PbCu2(AsO4)(OH)3·2H2O (P21/c): theory against experiment

### Volume
| source | value | notes |
|---|---|---|
| lab | 9.75 Å³/atom | 293 K, diffraction |
| r2SCAN+rVV10 | 10.15 Å³/atom | calculated |